Calculated properties

r2SCAN meta-GGA run on YPd2Al (P63/mmc), Cd substituting for Al, 1 in 8 finished: density of states within about 0.4 eV of the Fermi level = 0.515 states/eV per atom
GGA-PBEsol run on YPd2Si (P63/mmc) finished: elastic constant C33 = 175.5 GPa, elastic constant C44 = 53.86 GPa, Poisson's ratio (Hill average) = 0.325, longitudinal speed of sound in a polycrystal = 5.079 km/s, transverse speed of sound in a polycrystal = 2.586 km/s, elastic Debye temperature = 331.9 K
r2SCAN+D3(BJ)-ATM run on SrMg2O3 (Immm), (100) surface, 6.7 Å film finished: calculated smallest direct gap = 2.989 eV
PET-OMat-S (machine-learned potential) run on VMo3S4Te4 (Imm2, no. 44), neutral Te-on-Mo antisite (Te_Mo) (3-fold site), 24-atom cell, chemical potentials of the pure elements (remark: doubtful: it includes the strain energy of another functional's geometry) finished: formation energy = 4.5 eV
r2SCAN meta-GGA run on (11-20)-oriented SnPbMgSe3 surface (P3m1, no. 156), thickness t = 8.3 Å finished: electron affinity = 3.3 eV
GGA-PBEsol run on TiTa3Co8 (P-4m2), V substituting for Ta (next to 12 Co and 4 Ta), 1 in 6 finished: density of states within about 0.4 eV of the Fermi level = 1.445 states/eV per atom, spin polarisation near the Fermi level = -8.57 %, net spin moment of the cell = 5.067 μB, largest spin moment on one atom = 0.379 μB
r2SCAN meta-GGA run on NiCoZr2Sb2 (Fdd2, no. 43), Pt replacing Co (Pt_Co), on 1 of 4 sublattice sites finished: substitution energy = -0.3 eV
vdW-DF-cx run on GaS2 (P-1, no. 2) (remark: doubtful: it includes the strain energy of another functional's geometry) finished: formation energy = -0.6 eV per atom
r2SCAN-L run on Al3PtRhRu (Amm2, no. 38), neutral Rh-on-Pt antisite (Rh_Pt), 24-atom cell, chemical potentials of the pure elements (remark: doubtful: it includes the strain energy of another functional's geometry) finished: formation energy = -0.3 eV
r2SCAN+rVV10 run on ZnCd7Se5Te3 (Pm, no. 6), P replacing Se (P_Se) (site 2 of 5), on 1 of 10 sublattice sites (remark: doubtful: the moment doesn't fit the electron count, so bands are partly filled on this k-mesh) finished: net spin moment of the cell = 0.517 μB, largest spin moment on one atom = 0.153 μB
HISS run on (101)-oriented Sn3Nb4 surface (I4/mmm, no. 139), thickness t = 10.6 Å (remark: doubtful: it includes the strain energy of another functional's geometry) finished: surface energy = 2.0 J/m²
rMS-RPBEl run on B11 TiAg (P4/nmm), (101) surface, 8.1 Å film (remark: doubtful: it includes the strain energy of another functional's geometry) finished: surface energy = 1.7 J/m²
MACE-MPA-0 (machine-learned potential) run on Al4In4As5Sb3 (Cm, no. 8), P replacing As (P_As) (site 3 of 5), on 1 of 10 sublattice sites finished: substitution energy = -0.1 eV
GGA-PBEsol run on Ge5Si (P21/m, no. 11) finished: formation energy = 0.0 eV per atom
DFT-LDA run on (001)-oriented MgCaGe surface (Pnma, no. 62), thickness t = 4.1 Å (remark: doubtful: it includes the strain energy of another functional's geometry) finished: surface energy = 0.8 J/m²
r2SCAN meta-GGA run on Zn5Cd3S5Se3 (Cm, no. 8), P replacing Se (P_Se) (next to 2 Cd and 2 Zn), on 1 of 6 sublattice sites finished: lattice constant a = 27.22 Å, lattice constant b = 3.918 Å, lattice constant c = 6.985 Å, mean distance from the doped site to its 4 nearest neighbours = 2.421 Å, change in volume per atom = -1.010 %
HSE06 hybrid DFT run on (010)-oriented ZnHgS2 surface (Pmc21, no. 26), thickness t = 13.8 Å finished: ionization potential = 6.3 eV
TASK run on gallium monoselenide (GaSe) (P-6m2, no. 187), Pt replacing Se (Pt_Se) (site 2 of 2), on 1 of 16 sublattice sites finished: calculated widest gap near the Fermi level = 1.389 eV, calculated gap between filled and empty levels = 1.389 eV [observed: undoped GaSe (P-6m2): band gap 1.99 eV (micro-photoluminescence peak at room temperature)]
HSE06 hybrid DFT run on Pd4Si, slab cut parallel to the (101) plane, thickness ≈ 9 Å, Ag substituted for the outermost Pd finished: density of states within about 0.2 eV of the Fermi level = 0.262 states/eV per atom
r2SCAN meta-GGA run on CuAgCo2 (I4/mmm, no. 139), Pd replacing Cu (Pd_Cu), on 1 of 9 sublattice sites finished: density of states within about 0.4 eV of the Fermi level = 0.613 states/eV per atom, spin polarisation near the Fermi level = -57.98 %, net spin moment of the cell = 33.47 μB, largest spin moment on one atom = 1.967 μB
MVS run on SnPd2Ti, slab cut parallel to the (110) plane, ~9 Å thick finished: work function = 4.4 eV
r2SCAN meta-GGA run on (100)-oriented SnAg2BeS4 surface (I-4, no. 82), thickness t = 14.1 Å finished: calculated band gap = 1.7 eV
GGA-PBEsol run on A15 V3Sn (Pm-3n), Sb substituting for Sn, 1 in 8 finished: density of states within about 0.4 eV of the Fermi level = 1.327 states/eV per atom
rev-vdW-DF2 run on Al2NiSr (Cmcm, no. 63), Si replacing Al (Si_Al), on 1 of 16 sublattice sites (remark: doubtful: it includes the strain energy of another functional's geometry) finished: substitution energy = -0.2 eV